* Hf2K2O5 in #12: DFT-PBEsol (remark: doubtful: two programs disagree under PBEsol) imaginary refractive index (193 nm) 0.859
* Re2VWTe8 in #44: DFT (LDA) calculated energy gap 0.0 eV
* NiCo3Ta4 in #38: DFT-PBEsol ΔH_f -0.2 eV/atom
* LaY2O4I in P4/mmm: WC calculated energy gap 2.1 eV
* LN-type zinc metastannate: DFT-PBEsol density ρ 6.825 g/cm3, average distance from each atom to its closest neighbor 2.007 Å, lattice parameter along the a axis 5.283 Å, c 14.02 Å, average Sn-site bond length (6 nearest neighbors) 2.080 Å; vs observed: a = 5.262, c = 14.003 Å (powder)
* CdAl2O4 in Imma, +3% biaxial strain in the (001) plane: r2SCAN+SOC m_h* (harmonic average over directions) 1.100 m_0, E_strain 15.06 meV atom⁻¹, mean in-plane normal stress in the tension-positive convention 7.244 GPa
* Zr5RuN5 in #12: MS-B86bl density of states within about 0.4 eV of the Fermi energy 0.523 states/eV per atom
* MgZnHg4Te6 in Cm: DFT-PBEsol volume per atom 33 Å³ per atom
* AgRu5MoW in #38, (001)-plane biaxial strain: +0.8%: DFT-r2SCAN E_strain 2.774 meV atom⁻¹, mean in-plane normal stress in the tension-positive convention 4.133 GPa
* AgLa3O6 in #10, in the unit cell of La3CuO6: DFT-r2SCAN elastic Debye temperature θ_D 386.5 K
* Ni5Fe2Cr in #139, (001)-plane biaxial strain: -1%: optB86b-vdW (remark: doubtful) calculated energy gap 0.0 eV
* NiPd3PtFe5 in #99: DFT-r2SCAN density of states within about 0.2 eV of the Fermi energy 0.610 states/eV per atom, spin polarisation in the vicinity of the Fermi level -56.14 %, largest local spin magnetic moment μ_spin 3.141 Bohr magnetons